PET-MAD-S 1.6 (machine-learned potential) run on SnCsClI₂ [Pmmm] finished: lowest Γ-point phonon frequency excluding acoustic modes (imaginary reported as negative) = -82.50 cm-1
r2SCAN meta-GGA run on Ga3Al5N8 [P3m1], P3m1 order with 38% unlike pairs (remark: doubtful: it includes the strain energy of another functional's geometry) finished: formation enthalpy = -1.3 eV atom⁻¹
DFT (PBEsol) run on TaHfB₂ [P4/mmm], on the lattice of HfTaC2 finished: Debye temperature Θ_D from the average sound velocity = 517.4 K
DFT (PBE) run on ZnGeAs2 [P-4m2] finished: formation enthalpy = -0.1 eV atom⁻¹ [experiment: ZnGeAs2 (I-42d): formation enthalpy -73.2 kJ/mol]
PBE+D3(BJ) run on NaHHf₂O₅ [Cm] finished: formation enthalpy = -2.7 eV atom⁻¹
PET-MAD-S 1.6 (machine-learned potential) run on Pt5SnPb [P4/mmm] finished: G_H = 41.28 GPa, Hill-averaged Young's modulus = 113.5 GPa, elastic tensor component C11 = 190.6 GPa, elastic tensor component C12 = 132.1 GPa, elastic tensor component C13 = 130.8 GPa, elastic tensor component C33 = 192.3 GPa
GW (G0W0 from LDA) run on wurtzite GaP [P6₃mc] finished: theoretical energy band gap = 2.0 eV [experiment: GaP (P63mc): band gap 2.19 eV (nanostructure, film, 10 K, photoluminescence excitation)]
DFT (PBEsol) run on ZrWO2 [P-6] finished: density of states within about 0.4 eV of the Fermi energy = 0.585 states/eV per atom
DFT (PBE) run on rhombohedral CsGeCl₃ [R3m], +0.75% biaxial strain in the (0001) plane finished: mean atomic volume = 34 Å³/atom
DFT (PBE) run on GeSiO₄ [Cc] finished: mean atomic volume = 19 Å³/atom
DFT (PBEsol) run on Zn₃PAs [Cmme] finished: cell length a = 7.870 Å, b lattice parameter = 8.240 Å, c-axis length = 5.795 Å, density = 5.338 g cm⁻³, mean nearest-neighbour (NN) spacing = 2.449 Å
DFT (PBE) run on Al₂CdTe₄ [I4̄], at 4 GPa finished: theoretical minimum direct band gap = 1.777 eV